{"formula": "Cu4Ag3", "sg": "I4/mmm", "xc": "r²SCAN", "V/N [Å³/atom]": 14.0}
{"formula": "LuAgSe2", "sg": "P212121", "xc": "r2SCAN+rVV10", "V/N [Å³/atom]": 23.4}
{"formula": "dysprosium sesquisulfide", "sg": "Pnma", "xc": "r2SCAN+rVV10", "V/N [Å³/atom]": 21.2, "measured": "volume 21.38 Å³/atom (diffraction)"}
{"formula": "Ca2CuAg", "sg": "Amm2", "xc": "GGA-PBEsol", "V/N [Å³/atom]": 24.4}
{"formula": "Li2Sr3Sn5", "sg": "Cmcm", "xc": "r²SCAN", "V/N [Å³/atom]": 28.8}
{"formula": "Fe7Os", "sg": "Im-3m", "xc": "r²SCAN", "V/N [Å³/atom]": 12.2}
{"formula": "ScAl31Sb16P16", "sg": "C2", "xc": "HSEsol", "V/N [Å³/atom]": 24.2}
{"formula": "Sn24O47", "sg": "Amm2", "case": "nonmagnetic calculation", "xc": "HSE", "V/N [Å³/atom]": 12.2}
{"formula": "BiCuTe2", "sg": "Pnma", "xc": "r2SCAN+D4", "V/N [Å³/atom]": 29.9}
{"formula": "K3AlO3", "sg": "C2/m", "xc": "HSEsol", "V/N [Å³/atom]": 16.8}
{"formula": "TbIrIn", "sg": "P-62m", "xc": "r2SCAN+rVV10", "V/N [Å³/atom]": 21.0}
{"formula": "La32SbN31", "sg": "Pm-3m", "xc": "r²SCAN", "V/N [Å³/atom]": 19.2}
{"formula": "caesium zinc phosphate", "sg": "Pna2_1", "xc": "r2SCAN+rVV10", "V/N [Å³/atom]": 16.4, "measured": "volume 16.83 Å³/atom (diffraction)"}
{"formula": "V64SnSi31C32", "sg": "P-6m2", "xc": "r²SCAN", "V/N [Å³/atom]": 11.2}
{"formula": "Ti3Al", "sg": "P63/mmc", "case": "no spin", "xc": "r²SCAN", "V/N [Å³/atom]": 16.6, "measured": "Ti3Al (P63/mmc): volume 16.72 Å³/atom (300 K, diffraction)"}
{"formula": "hexagonal close-packed zinc metal", "case": "nonmagnetic calculation", "xc": "r2SCAN+rVV10", "V/N [Å³/atom]": 14.0, "measured": "Zn (P63/mmc): volume 15.21 Å³/atom (diffraction)"}
{"formula": "GdNi2P2", "sg": "I4/mmm", "xc": "r²SCAN", "V/N [Å³/atom]": 14.1}
{"formula": "simmonsite Na2LiAlF6", "xc": "r2SCAN+rVV10", "V/N [Å³/atom]": 10.2, "measured": "volume 10.63 Å³/atom (293 K, diffraction)"}
{"formula": "PbHg7Zn8S16", "sg": "P1", "xc": "r2SCANh", "V/N [Å³/atom]": 22.9}
{"formula": "Sm2SeS2", "sg": "Immm", "xc": "r2SCAN+rVV10", "V/N [Å³/atom]": 29.3}
{"formula": "Li2Sr3Bi4O12", "sg": "P1", "case": "nonmagnetic calculation", "xc": "r²SCAN", "V/N [Å³/atom]": 14.5}
{"formula": "κ-Ga2O3", "sg": "Pna21", "xc": "r²SCAN", "V/N [Å³/atom]": 10.2, "measured": "Ga2O3 (C2/m): volume 10.44 Å³/atom (273 K, diffraction)"}
{"formula": "BaB2S3O13", "sg": "Pnma", "xc": "r²SCAN", "V/N [Å³/atom]": 12.6}
{"formula": "Sr3CuZn3", "sg": "Imm2", "xc": "r²SCAN", "V/N [Å³/atom]": 28.1}
{"formula": "Eu3In", "sg": "P6_3/mmc", "xc": "r2SCAN+rVV10", "V/N [Å³/atom]": 32.4}
{"formula": "Cu3In3O8", "sg": "P21/c", "xc": "r²SCAN", "V/N [Å³/atom]": 12.1}
{"formula": "CoNiB", "sg": "Fmmm", "xc": "r²SCAN", "V/N [Å³/atom]": 8.6}
{"formula": "Sc2Ni8Al2H", "sg": "C2", "case": "nonmagnetic calculation", "xc": "r²SCAN", "V/N [Å³/atom]": 12.2}
{"formula": "K2ZnSnSe4", "sg": "I-42m", "xc": "HSE", "V/N [Å³/atom]": 28.1}
{"formula": "LaIr", "sg": "Cmcm", "xc": "r²SCAN", "V/N [Å³/atom]": 24.0}
{"formula": "LiGd5", "sg": "Pmma", "xc": "r²SCAN", "V/N [Å³/atom]": 31.6}
{"formula": "LiV8O14", "sg": "Pm", "xc": "r²SCAN", "V/N [Å³/atom]": 10.3}